Calculated properties

When dicalcium nitride (R-3m) (biaxial ε∥ = +1.5%, (0001) plane) is calculated with PET-OMAD-S (machine-learned potential), the lowest Γ-point phonon frequency excluding acoustic modes (imaginary reported as negative) is 170.8 cm^-1.

We ran rev-vdW-DF2 on Mg3CdSe4 (P-43m) and found that its calculated direct band gap is 1.701 eV.

We ran PBEsol on hcp Sc (P63/mmc) and found that its in-plane ρ0 × λ (⊥ c) is 13.60 10⁻¹⁶ Ω m² and its bulk resistivity × MFP, c direction is 5.057 10⁻¹⁶ Ω m².

When palladium (Fm-3m) is calculated with LDA, the average volume per atom is 14 Å³ per atom. Experimentally, it has a volume of 14.71 Å³/atom (diffraction).

We ran rigid-ion Morse (force field) on rutile tin dioxide (uniaxial strain ε = -0.5% along [001]) (remark: without LO-TO splitting) and found that its ω_max(Γ) is 858 cm^-1. Measurements on unstrained SnO2 (rutile (cassiterite), P42/mnm) find a highest zone-centre phonon of 773 cm⁻¹ (Raman).

We ran rev-vdW-DF2 on scandium copper sulfide (ScCuS2) (P3m1) (uniaxial strain ε = -0.8% along [0001]) and found that its average volume per atom is 18 Å³ per atom. Experimentally, unstrained ScCuS2 (P3m1) has a volume of 18.40 Å³/atom (diffraction).

When GaAlBAs3 (P3m1) (+3% (11-20) biaxial strain, out-of-plane dimension fixed) is calculated with HSE03, the calculated bandgap is 0.5 eV.

We ran PBEsol on ordered YSc0.5Ga0.5N2 (R-3m) (at the lattice parameters of Y2ScInN4) and found that its mean NN distance is 2.327 Å and its mean bond length between the Ga site and its 6 nearest neighbours is 2.276 Å.

We ran PET-OMat-S (machine-learned potential) on Ta3VC2 (P3m1) and found that its formation energy from the elements is -0.6 eV atom⁻¹.

We ran PBEsol on B1 rubidium fluoride (at 3 gigapascals) and found that its Poisson's ratio (Voigt–Reuss–Hill average) is 0.334, its longitudinal acoustic velocity (polycrystalline average) is 3.915 km s⁻¹, its vt (polycrystal) is 1.954 km s⁻¹ and its elastic Debye temperature θD is 239.3 K. Measurements on RbF (NaCl structure, Fm-3m) at ambient pressure find a Poisson's ratio of 0.299 (polycrystal, 298 K, Voigt-Reuss-Hill average of single-crystal constants, from single-crystal elastic constants) and a Debye temperature of 216 K (298 K, from Debye-Waller factors, X-ray/neutron diffraction or Mossbauer). Measurements on RbF (rock salt, Fm-3m) at ambient pressure find a longitudinal speed of sound of 3.416 km/s (295 K, Hill average of single-crystal constants, ultrasonic pulse) and a transverse speed of sound of 1.828 km/s (295 K, Hill average of single-crystal constants, ultrasonic pulse).

When defect chalcopyrite mercury thiogallate is calculated with WC, the conduction-band effective mass is 0.19 m_e.

When cuprite cuprous oxide ([001] axis strained by +1.5%, remaining dimensions unchanged) is calculated with PET-OMat-S (machine-learned potential), the energy relative to the unstrained structure is 0.847 meV atom⁻¹ and the tension-positive uniaxial stress is 1.417 GPa.

When magnesium calcium oxide (MgCaO2) (R-3m) is calculated with SevenNet-0 (machine-learned potential), the average volume per atom is 12 Å³ per atom.

When intermetallic LaZn (Pm-3m) (at 2 gigapascals) is calculated with PBE, the average DOS within approximately ±0.2 eV of the Fermi level is 1.006 states/eV per atom and the ⟨vF⟩ is 4.220 10⁵ m/s.

When intermetallic AgRu3 (I4/mmm) is calculated with AM05, the formation energy from the elements is 0.5 eV atom⁻¹.

We ran HSE06@PBE on zincblende cadmium telluride (F-43m) (+1.5% (001) biaxial strain, out-of-plane dimension fixed) and found that its calculated direct band gap is 1.321 eV. Measurements on unstrained CdTe (F-43m) find a band gap of 1.45 eV (bulk).

When half-Heusler HfNiSn (F-43m) (at 12 GPa) is calculated with GW (G₀W₀@PBE), the calculated bandgap is 1.0 eV. When HfNiSn (half-Heusler, F-43m) is measured, the band gap is 0.22 eV (approximate, undoped).

We ran PBEsol on lithium mercury phosphide (LiHgP) (F-43m) and found that its Voigt–Reuss–Hill shear modulus is 35.33 GPa, its Young's modulus (Voigt–Reuss–Hill average) is 88.76 GPa, its elastic stiffness c11 is 98.93 GPa, its elastic stiffness c12 is 41.52 GPa, its elastic stiffness c44 is 40.60 GPa and its Poisson's ratio (Voigt–Reuss–Hill average) is 0.256.

We ran LDA on BaSrNBr (P2/m) and found that its average volume per atom is 25 Å³ per atom.

When face-centered cubic aluminum (uniaxial strain ε = -1% along [001]) is calculated with PBEsol, the in-plane ρ0 × λ (⊥ c) is 5.036 10⁻¹⁶ Ω m², the bulk resistivity × MFP, c direction is 5.185 10⁻¹⁶ Ω m², the energy relative to the unstrained structure is 0.711 meV atom⁻¹ and the tension-positive uniaxial stress is -1.378 GPa.

When zinc-blende ZnS (F-43m) (-1% uniaxial strain along [110]) is calculated with r2SCAN, the average volume per atom is 19 Å³ per atom. Experimentally, unstrained ZnS (F-43m) has a volume of 19.78 Å³/atom (diffraction).

When yttrium gallium nitride (YGaN2) (P-4m2) is calculated with AM05, the average volume per atom is 15 Å³ per atom.

When RhNiAl2 (P4/mmm) is calculated with PBEsol, the lattice constant a is 2.930 Å, the unit cell dimension c is 5.812 Å, the ρ is 7.176 g/cm3 and the mean NN distance is 2.513 Å.

When InPd (P-6m2) (on the lattice of LiPd) is calculated with PBEsol, the room-temperature resistivity is 3 μΩ-cm.